Q: What does PET-OMat-S (machine-learned potential) give for CeRu₂CP (Cmcm) (+2.25% equibiaxial strain in (001))?
A: The E_strain is 14.65 meV/atom and the average in-plane stress (tensile positive) is 6.941 GPa.

Task: estimate the mBEEF result for RbKCdO₂ (I4mm) (-1.5% equibiaxial strain in (001)).
Answer: average electron effective mass 0.75 m_e

Q: What does LDA give for C₈H₁₀ClN₃O (P-1)?
A: The theoretical VBM–CBM gap is 2.7 eV.

Task: estimate the vdW-DF-C09 result for AsSe (P6₃/mmc) (at 4.5 GPa).
Answer: theoretical VBM–CBM gap 0.0 eV
Measurements on AsSe (amorphous) at ambient pressure find an optical gap of 2.0 eV (approximate).

Task: estimate the optB86b-vdW result for Co₇Ge (Fm-3m) (remark: doubtful: it includes the strain energy of another functional's geometry).
Answer: formation energy from the elements 0.0 eV/atom

Task: estimate the mBEEF result for Fe5Ge (P-3m1) (remark: doubtful: it includes the strain energy of another functional's geometry).
Answer: formation energy from the elements -0.1 eV/atom

Q: What does PET-OMat-S (machine-learned potential) give for Au₄Ni₂Li₃ (C2/m) (remark: without LO-TO splitting)?
A: The ω_max(Γ) is 409 cm-1.

Q: What does LDA give for Ca₂MnO₃ (Immm)?
A: The net magnetic moment μ is 0.0 μ_B/atom.

Task: estimate the r2SCAN result for Pb₂Sn₂SeS₃ (Cmmm) (uniaxial strain ∥ [001]: +0.5%).
Answer: cell volume per atom 26 A^3/atom

Task: estimate the HSE06 result for FeP₄ (C222₁).
Answer: cell volume per atom 14 A^3/atom
Measurements on it find a volume of 14.13 Å³/atom (diffraction).

Task: estimate the DD-r2SCANH result for C2H8N6NiS2 (P21/c) (at 1 GPa).
Answer: theoretical VBM–CBM gap 4.8 eV

Task: estimate the r2SCAN+rVV10 result for CsRbPdC₂ (P3m1).
Answer: cell volume per atom 27 A^3/atom

Q: What does PBEsol give for PuIn₃ (Pm-3m) (remark: not the ground state)?
A: The elastic stiffness c12 is 44.32 GPa, the elastic stiffness c44 is 49.50 GPa, the maximum local spin moment is 5.135 μB, the Hill-averaged Poisson ratio is 0.238, the isotropic aggregate V_P is 3.454 km s⁻¹ and the transverse wave speed c_T in a polycrystalline solid is 2.024 km s⁻¹.

Q: What does HSE06+D3 give for GeBr4 (C2/c)?
A: The theoretical minimum vertical band gap is 4.455 eV.

Q: What does PBEsol give for Mn₅Pt (Cmmm)?
A: The isotropic aggregate V_P is 5.793 km s⁻¹, the transverse wave speed c_T in a polycrystalline solid is 3.570 km s⁻¹ and the Debye temperature from elastic wave velocities is 516.8 K.

Q: What does r2SCAN give for HfMn2Ni9 (P4/mmm)?
A: The cell volume per atom is 12 A^3/atom.

Q: What does MACE-MPA-0 (machine-learned potential) give for Pb₃GeSn₂ (P3m1)?
A: The formation energy from the elements is 0.2 eV/atom.

Q: What does MACE-MPA-0 (machine-learned potential) give for Sc₄AsO₄ (I4/m)?
A: The cell volume per atom is 13 A^3/atom.

Q: What does r2SCAN give for PbSb2O6-type NiSb₂O₆?
A: The cell volume per atom is 11 A^3/atom.

Q: What does MEAM (force field) give for B20 PtAl (uniaxial strain ∥ [001]: -0.8%)?
A: The E_strain is 0.823 meV/atom and the uniaxial stress (tension positive) is -2.307 GPa.

Q: What does vdW-DF3-opt2 give for Bi2LaInO6 (R3) (remark: doubtful)?
A: The orientationally averaged effective hole mass (harmonic average) is 3.843 m_e.

Q: What does PBEsol give for RaCr2Bi2 (I4/mmm) (-1% biaxial strain in the (110) plane)?
A: The density of electronic states g(E) within roughly 0.2 eV on either side of the Fermi level is 0.598 states/eV per atom, the maximum local spin moment is 3.451 μB, the E_strain is 1.288 meV/atom and the average in-plane stress (tensile positive) is -0.659 GPa.

Task: estimate the HSE06 result for cubic CaF₂.
Answer: theoretical minimum vertical band gap 9.616 eV and orientationally averaged effective hole mass (harmonic average) 1.948 m_e
Experiment gives it a smallest direct gap of 11.7 eV (fluorite, single crystal, Γ15-Γ1 interband transition, above exciton peak, reflection spectra).

Q: What does PBEsol give for FeV₂S₄ (C2/m)?
A: The lattice constant a is 11.83 Å, the b-axis lattice constant is 3.142 Å, the c-axis lattice parameter is 5.696 Å, the density is 4.978 g/cc, the average nearest-neighbor distance is 2.265 Å and the interaxial angle β in the conventional cell is 115.7 degrees.